Simulation summary

- Cu2NiSn (Cmcm), -0.5% biaxial strain in the (001) plane: DFT-PBE calculated energy gap 0.00 eV
- GaS (P-6m2), in the GaSe lattice: DFT-PBE calculated energy gap 0.83 eV [observed: unstrained GaS (P63/mmc): band gap 2.5 eV]
- NbTaLi2O6 (R-3), +1% (0001) biaxial strain: DFT-PBE calculated energy gap 2.78 eV
- Ga4NP3 (P-4m2): DFT-r2SCAN calculated energy gap 0.91 eV
- GeSi3 (R3m), +1.5% (0001) biaxial strain: GFN1-xTB (tight binding) calculated energy gap 0.31 eV
- Ge5Si3 (P3m1), uniaxial strain ε = +1.2% along [1-100]: PBE0 calculated energy gap 1.37 eV
- CdSnO3 (Cm): DFT (LDA) calculated energy gap 0.15 eV [observed: CdSnO3 (perovskite): band gap 3.0 eV]
- Ga4PAs3 (P-4m2): DFT-HSE06 calculated energy gap 1.50 eV [observed: Ga4PAs3 (alloy, F-43m): band gap 1.72 eV (film, photoluminescence)]
- IF3 (Cmc21), +3% shear strain between [001] and [010]: HSE06@PBE calculated energy gap 3.21 eV
- orthorhombic ZnGeN2 (Pna21), +3% biaxial strain in the (001) plane: DFT-PBE calculated energy gap 1.61 eV [observed: unstrained ZnGeN2 (orthorhombic, Pna21): band gap 3.3 eV]
- ScLuY2O6 (P-6m2): DFT-PBEsol calculated energy gap 3.03 eV
- Hg3Cd2S3Se2 (R3m): HSEsol calculated energy gap 0.45 eV
- HfSrO3 (Pm-3m), external pressure of 20 GPa: GW (G0W0@PBE) calculated energy gap 5.81 eV [observed: HfSrO3 (cubic perovskite, Pm-3m) at ambient pressure: band gap 6.1 eV]
- MgZn5O6 (Cm): HSE06@PBE calculated energy gap 2.81 eV
- ZnSn2CuO4 (P4mm), external pressure of 1 GPa: MS2 calculated energy gap 0.00 eV
- TiSrO3 (I4/mcm), in the SrZrO3 lattice: DFT-HSE06 calculated energy gap 2.85 eV [observed: unstrained TiSrO3 (I4/mcm): band gap 3.2 eV (single crystal, 4.2 K, spectroscopic ellipsometry)]
- SrMg2Sb2 (P-3m1): WC calculated energy gap 0.96 eV
- CaH2O2 (P-3m1), +3% biaxial strain in the (0001) plane: DFT-HSE06 calculated energy gap 5.68 eV
- anti-Ruddlesden–Popper Bi2Ca4O, uniaxial strain ε = +3% along [001]: PBE0@PBE calculated energy gap 2.31 eV
- VHfTe4, two-dimensional structure: HSEsol calculated energy gap 0.00 eV
- TiSiC2 (R3m): DFT-PBEsol calculated energy gap 1.23 eV
- RbAsF6 (R-3), uniaxially strained by -2.4% along [0001], zero transverse strain: HSE06@PBE calculated energy gap 7.53 eV
- NiAs-type MoN (P63/mmc), +2.25% uniaxial strain along [0001], other dimensions held: DFT-PBE calculated energy gap 0.00 eV [observed: unstrained MoN (hexagonal, ordered, P63mc): band gap 0 eV (a metal, no gap)]
- NbTaAgLiO6 (R3), uniaxial strain ε = -1% along [1-100]: HSE06@PBE calculated energy gap 3.98 eV
- ZnO, -1.6% (0001) biaxial strain: DFT-r2SCAN calculated energy gap 1.22 eV [observed: unstrained ZnO (P63mc): band gap 3.4 eV]
- Zn3HgCdS5 (R3m): DFT-PBEsol calculated energy gap 0.68 eV
- Al3Ga4InN8 (Cm), uniaxial strain ε = +3% along [001]: HSE06@PBE calculated energy gap 2.72 eV
- BaSrZr2O6 (P4/mmm), +2% biaxial strain in the (001) plane: HSE06@PBE calculated energy gap 4.95 eV
- TiO2 (Pnma), +1.5% shear strain between [100] and [001]: DFT-PBEsol calculated energy gap 3.09 eV [observed: unstrained TiO2 (phase not stated): band gap 3.0 eV (298 K)]
- Na2KSbI6 (P4/m): HSE06@PBE calculated energy gap 0.80 eV
- TiZr2SiO8 (Cmm2): PBE0 calculated energy gap 4.52 eV
- Pt2NiCu9 (P4/mmm), -1% biaxial strain in the (110) plane: PW91 calculated energy gap 0.00 eV